{"formula": "orthorhombic ZrTa₂NbN₄", "sg": "Cmmm", "case": "P = 4.5 GPa", "xc": "rSCAN", "N(E) within ~0.2 eV of EF [states/eV per atom]": 0.365}
{"formula": "rhombohedral GaAlAsSb", "sg": "R3m", "xc": "PBE+D3", "calculated Eg^dir [eV]": 0.342}
{"formula": "tetragonal Lu₂Ni₂In", "sg": "P4/mbm", "xc": "GGA-PBE", "formation energy from the elements [eV per atom]": -0.54}
{"formula": "Lu2O2S", "sg": "P-3m1", "xc": "GGA-PBE", "length of lattice vector a [Å]": 3.701, "lattice constant c [Å]": 6.482, "density [g cm⁻³]": 8.941, "mean nearest-neighbor separation [Å]": 2.332, "observed": "a = 3.69, c = 6.47 Å (hexagonal), density 8.9 g/cm³"}
{"formula": "tetragonal MnFeNi₂", "sg": "I4̄m2", "case": "uniaxial strain ε = +1.5% along [100]", "xc": "PET-OMat-S (machine-learned potential)", "remark": "not the ground state", "V/N [Å³/atom]": 11.1}
{"formula": "trigonal Ba₃CoV₂O₉", "sg": "P3̄m1", "xc": "PBE+U", "formation energy from the elements [eV per atom]": -2.68}
{"formula": "2H delafossite AgAlO₂", "case": "(0001)-plane biaxial strain: +3%", "xc": "GGA-PBEsol", "V/N [Å³/atom]": 11.5, "observed": "unstrained AgAlO2 (P63/mmc): volume 11.09 Å³/atom (diffraction)"}
{"formula": "tetragonal Cu₂InAlTe₄", "sg": "I4̄", "case": "uniaxial strain ε = -2.4% along [110]", "xc": "GGA-PBEsol", "electron effective mass [m₀]": 0.06}
{"formula": "tetragonal Sn₃ZnO₄", "sg": "P4mm", "xc": "vdW-DF-cx", "reciprocal of the direction-averaged inverse hole effective mass [m₀]": 0.960}
{"formula": "trigonal In₃GaN₃As", "sg": "P3m1", "case": "strained +4.5% in shear between [0001] and [112̄0]", "xc": "GGA-PBEsol", "strain energy [meV per atom]": 2.209, "τ [GPa]": 1.082}
{"formula": "Fe3CoPt4Ni4", "sg": "Pmm2", "case": "-1% uniaxial strain along [100]", "xc": "GGA-PBEsol", "calculated energy gap [eV]": 0.00}
{"formula": "orthorhombic MgSnO₂", "sg": "Imma", "case": "uniaxial strain ε = +1.5% along [010]", "xc": "HSE06@PBE", "calculated energy gap [eV]": 2.39}